| formula | space group | case | measured | theory | remark | result |
|---|---|---|---|---|---|---|
| LaYGa2Al2 | P-3m1 | - | - | DFT (PBEsol) | - | bulk modulus B 71 GPa |
| Sn2GePb5 | Cmm2 | under biaxial strain of +3% in the (001) plane, other dimensions fixed | - | r2SCAN meta-GGA | - | average distance from each atom to its closest neighbor 2.875 Å; shortest Ge–neighbor distance in the first coordination shell 2.778 Å; maximum first-shell bond length around germanium 2.849 Å |
| AlPd3 | Pm-3m | - | - | r2SCAN meta-GGA | - | ΔE_f -0.61 eV atom⁻¹ |
| Sc2Au2C | R-3m | - | - | DFT (PBEsol) | - | V/N 16.6 Å^3/atom |
| Ti3Pt2Au | P4/mmm | - | - | PBEsol+DMFT | - | calculated electronic band gap 0.00 eV |
| Zr2SnPtSe8 | P3m1 | biaxial ε_∥ = +1%, (0001) plane | - | r²SCAN+D3(BJ) | - | lowest zone-center optical phonon frequency (negative if imaginary) 16.60 1/cm |
| Sc4La | I4/m | - | - | HSE06 hybrid DFT | doubtful: it includes the strain energy of another functional's geometry | ΔE_f 0.13 eV atom⁻¹ |
| Y2PtAu | Fm-3m | - | - | LAK | - | V/N 23.0 Å^3/atom |
| Ti2CuAl5 | Cmmm | - | - | r2SCAN meta-GGA | - | density of states N(E) averaged over approximately E_F ± 0.2 eV 0.321 states/eV per atom |
| Ni2VSi3 | P-4m2 | - | - | r2SCAN meta-GGA | - | length of lattice vector a 3.785 Å; unit-cell edge length c 5.533 Å; mass per unit volume 5.292 g/cm3; average distance from each atom to its closest neighbor 2.337 Å; Ni–neighbour distance averaged over the 8 closest atoms 2.344 Å |
| Mg2PN3 | Cmc21 | -1% uniaxial strain along [001] | Mg2PN3 (Cmc21): a = 9.705 Å (powder X-ray diffraction, on the paper's own axes) | r2SCAN meta-GGA | - | length of lattice vector a 9.744 Å; cell length b 5.671 Å; unit-cell edge length c 4.660 Å; mass per unit volume 3.136 g/cm3; average distance from each atom to its closest neighbor 1.781 Å; shortest P–neighbor distance in the first coordination shell 1.619 Å |
| Al2Te3 | Cc | - | Al2Te3 (phase not stated): formation enthalpy = -78 kcal/mol, or -0.676 eV/atom (298 K, combustion microbomb calorimetry) | r²SCAN+D3(BJ) | doubtful: it includes the strain energy of another functional's geometry | ΔE_f -0.52 eV atom⁻¹ |
| Cu2HgCl3I | P1 | - | - | PET-OMAD-S (machine-learned potential) | - | bulk modulus B 21 GPa |
| Tl2VF6 | Fm-3m | under uniaxial strain of +1.6% in the [111] direction | - | PBEsol+SOC | - | total magnetic moment per atom 0.11 μB/atom |
| BeAg2HfTe3Se | P1 | - | - | PBE0 | - | calculated electronic band gap 2.61 eV |
| Os2S5 | C2/m | - | - | r2SCAN meta-GGA | - | calculated electronic band gap 0.00 eV |
| BaSrLaCa3 | I4/mmm | - | - | r2SCAN meta-GGA | - | V/N 47.5 Å^3/atom |
| Ba2AuAs | Fm-3m | - | - | DFT-LDA | - | ΔE_f -0.96 eV atom⁻¹ |
| NbNi2Ga | P4/mmm | - | - | SevenNet-0 (machine-learned potential) | - | V/N 13.2 Å^3/atom |
| ZrHfN2 | Pmmn | - | - | DFT (PBEsol) | - | bulk resistivity at room temperature 12.9 uOhm cm |
| Ba2Ag | R-3m | - | - | HSEsol | - | density of states N(E) averaged over approximately E_F ± 0.2 eV 0.940 states/eV per atom; ⟨v_F⟩ 3.941 10⁵ m/s |
| SrMgCu | P4/nmm | - | - | HSE06 hybrid DFT | - | ΔE_f -0.06 eV atom⁻¹ |
| Ba2CuNiO4 | C2/m | - | - | HSE06 hybrid DFT | - | total magnetic moment per atom 0.12 μB/atom |
| IO2F | Cc | biaxial ε_∥ = +2%, (010) plane | - | HSE06+D3(BJ) | doubtful: it relaxed to a cell whose proportions differ from the given one's by over 8%; without LO-TO splitting | highest optical phonon frequency at Γ 923 1/cm |
| SrAg2SnSi | I4mm | cell parameters taken from SrMg2SnSi | - | DFT (PBEsol) | doubtful | density of states N(E) averaged over approximately E_F ± 0.2 eV 0.381 states/eV per atom |
| HfMoGaC | P-3m1 | - | - | revTPSS | - | calculated electronic band gap 0.00 eV |
| RbIO3 | R3m | cell parameters taken from CsIO3 | - | r²SCAN+D4 | without LO-TO splitting | highest optical phonon frequency at Γ 762 1/cm |
| PtNi2Pb | I-4m2 | - | - | MACE-MPA-0 (machine-learned potential) | - | lowest zone-center optical phonon frequency (negative if imaginary) 86.89 1/cm |
| KLi2SbSeS3 | Cm | - | - | r2SCAN meta-GGA | - | hole effective mass (harmonic mean over directions) 1.577 m_e; highest Γ-point phonon frequency of the simulation cell 379.1 1/cm; mixing enthalpy with respect to I-42m KLi2SbSe4 and I-42m KLi2SbS4 2.671 meV per atom |
| Ba3Zn2P4 | C2/m | - | - | DFT-LDA | doubtful: it includes the strain energy of another functional's geometry | ΔE_f -0.87 eV atom⁻¹ |
| BaFeSO6 | P312 | - | - | SevenNet-l3i5 (machine-learned potential) | - | bulk modulus B 95 GPa |
| BaAuGe | P-6m2 | - | - | DFT (PBEsol) | - | V/N 27.2 Å^3/atom |